First-principles data

Ga₂Ag₂Te₃S [C2]
functional: DD-RSH-CAM with spin-orbit coupling
theoretical difference between the lowest direct and fundamental band gaps (E_dir − E_g) in DD-RSH-CAM: 0.00 eV

1T-vanadium disulfide [P3̄m1]
functional: r2SCAN+rVV10
V/N: 18 A^3/atom

SnP2Se6 [R3]
functional: r2SCAN+rVV10
G: 15 GPa
modulus of elasticity in tension: 37 GPa

Gd2Ni2Al [Immm]
functional: r2SCAN
remark: the magnetic order is undecided
magnetization M: 0.0 Bohr magnetons per atom

SiPN₃ [Pmn2₁]
functional: r2SCAN
K_0: 151 GPa

V₅Cs₂O₁₃ [I4mm]
functional: r2SCAN+U
G: 17 GPa
modulus of elasticity in tension: 39 GPa

SnCuLa₃Se₇ [P6₃]
functional: r2SCAN
Debye-averaged speed of sound: 2.25 km s⁻¹
fastest elastic wave speed in any crystal direction: 3.94 km s⁻¹
lowest elastic wave velocity along any direction: 1.64 km s⁻¹
acoustic impedance Z (polycrystal): 22.3 MRayl
Cahill–Watson–Pohl κ_L,min at T = 300 K: 0.47 W m-1 K-1

Ni₃CuO₆ [P1̄]
functional: r2SCAN, harmonic
lowest Γ-point optical phonon frequency (r2SCAN, negative if imaginary): -532 1/cm
highest zone-centre mode frequency from r²SCAN, neglecting LO–TO splitting: 618 1/cm
ω_min at cell-doubling q-points (r2SCAN, negative if imaginary): -379 1/cm
softest unstable phonon frequency calculated with the r2SCAN functional (negative, or 0 if there is none): -532 1/cm
ω_max (r2SCAN): 633 1/cm

FeB2 [Pnma]
functional: HSE06
theoretical minimum direct energy gap: 1.40 eV

CN [P6₃/mmc]
functional: r2SCAN
V/N: 12 A^3/atom

hexagonal GaNiMn
functional: r2SCAN
maximum local magnetic moment: 3.75 μ_B
spontaneous magnetization: 1.19 T
magnitude of the spin polarisation of the Fermi-level density of states: 3 %
energy advantage of parallel spin alignment over the best alternative arrangement: 77 meV per magnetic atom

CoZr₅ [Cmcm]
functional: r2SCAN
ΔH_f: 0.0 eV per atom

Au₃Pd₂₀Ge₆ [Fm3̄m]
functional: r2SCAN
magnetization M: 0.0 Bohr magnetons per atom

InCuSeS [I2₁2₁2₁], start: HSE06
functional: GW (G₀W₀@HSE06)
theoretical electronic band gap: 0.9 eV
experimental value: InCuSeS (alloy, I-42d): band gap 1.2 eV

Al2SnO4 [Ama2]
functional: r2SCAN
density: 3.99 g cm⁻³
formation energy ΔE_cp relative to the most competing phases: 82 meV per atom
E_coh per atom: 5.80 eV per atom

ZnSnB₂O₆ [R3̄], (0001) slab
functional: r2SCAN
E_surf: 0.9 J m-2

ZrSnF6 [P2/c], (001) surface
functional: r2SCAN+rVV10
E_surf: 0.5 J m-2

IrMn₃ [P6₃/mmc]
functional: r2SCAN
G: 57 GPa
modulus of elasticity in tension: 150 GPa

VCa₃O₆ [R3̄]
functional: r2SCAN
magnetization M: 0.1 Bohr magnetons per atom

ZrKS₂ [R3̄m]
functional: the RPA on the volume (on r2SCAN's orbitals)
RPA equilibrium volume: 22.14 A^3/atom

Li8Mn3Cr(PO4)6 [P1]
functional: r2SCAN+U
remark: the magnetic order is undecided
magnetization M: 0.0 Bohr magnetons per atom

MoVZr [Imma], (011) slab
functional: r2SCAN
E_surf: 2.5 J m-2

CaSrP₂ [P6̄2m]
functional: the RPA on formation and cohesion (on r2SCAN's orbitals)
cohesive energy in the random-phase approximation: 3.66 eV per atom
RPA energy of formation ΔE_f: -1.21 eV per atom

Ti4Ni2O [Fd-3m]
functional: r2SCAN
density: 6.01 g cm⁻³
formation energy ΔE_cp relative to the most competing phases: -66 meV per atom
E_coh per atom: 5.56 eV per atom
N(E_F): 0.64 per eV per atom